DFT results

Formula, Symmetry, Case, Theory, Average volume per atom [Å³/atom], measured
GeLiNaO₆Te, "R3, #146", -, HSE, 12, -
CuRuW, "I4mm, #107", (110) in-plane biaxial strain of +2%, r²SCAN, 14, -
La₂OsRhSi₄, "Amm2, #38", -, GGA-PBEsol, 19, -
AgNiSn₂, "P2₁/m, #11", -, HSE, 19, -
Te₃Ti₂, "R-3, #148", (10-10) in-plane biaxial strain of +3%, r²SCAN, 26, -
Ti3NbSe3Te5, P3m1, -, r2SCAN+rVV10, 26, -
ScSb (scandium antimonide), "Pm-3m, #221", -, MS-PBEl, 24, ScSb (Fm-3m): volume = 24.87 Å³/atom (diffraction)
Al₂HgTe₄, "P-42m, #111", -, r²SCAN, 33, -